First-principles data

Q: What does r2SCAN0 give for Zn4Si2O7(OH)2·H2O in Imm2?
A: The calculated band gap is 6.36 eV.

Task: estimate the RPBE result for antifluorite Mg2Si.
Answer: highest phonon at Γ with LO-TO splitting 330 cm⁻¹ and LO phonon at Γ 330 cm⁻¹
As measured, it has a zone-centre LO phonon of 350 cm⁻¹ (300 K, free-carrier Drude term subtracted, dispersive Fourier reflection spectroscopy).

Q: What does DFT (LDA) give for spodumene (AlLiO6Si2)?
A: The lattice constant a is 9.436 Å, the lattice constant b is 8.299 Å, the lattice constant c is 5.180 Å and the cell angle β is 110.54 degrees.
Experimentally, it has a = 9.474, b = 8.39, c = 5.219 Å (powder, 295 K, X-ray diffraction, on the paper's own axes).

Task: estimate the LAK result for CsCl-type CoTi.
Answer: net moment 0.46 μB per atom